Computed values

CGa$_2$S in I$\bar{4}$2d, tetragonal; evGW0; calculated band gap 2.83 eV
CeHf3O8 in P-1; HSE06; calculated band gap 3.96 eV
Ba$_{10}$Bi$_4$O$_3$ in I4/mmm, tetragonal; r2SCAN+rVV10; calculated band gap 0.00 eV
orthorhombic BaSi2 in Pnma; G0W0 with spin-orbit coupling; calculated band gap 1.45 eV [measured: band gap = 1.3 eV (orthorhombic BaSi2 type, 300 K, indirect)]
perovskite YGaO3 in Pnma; DD-r2SCANH with spin-orbit coupling; calculated band gap 6.94 eV
Al$_2$S$_2$Se in I4$_1$md, tetragonal; HSE06; calculated band gap 3.85 eV
Bi2O3 in P-421c; HSE06; calculated band gap 2.54 eV [measured: band gap = 2.58 eV (β, indirect)]
ZrSnO4 in P2/c; HSE06; calculated band gap 5.29 eV
MnOs$_2$Zr$_3$ in P4/mmm, tetragonal; r2SCAN; calculated band gap 0.00 eV
alpha-N$_4$Si$_3$; an optimally tuned hybrid; calculated band gap 7.07 eV [measured: optical gap = 5.6 eV (powder, diffuse reflectance edge)]
BaCuSiTe$_3$ in Pc, monoclinic; HSE06; calculated band gap 2.15 eV [measured: BaCuSiTe3 (monoclinic): band gap = 1.65 eV]
stannite-type Ag$_2$S$_4$SnZn; HSE06; calculated band gap 1.40 eV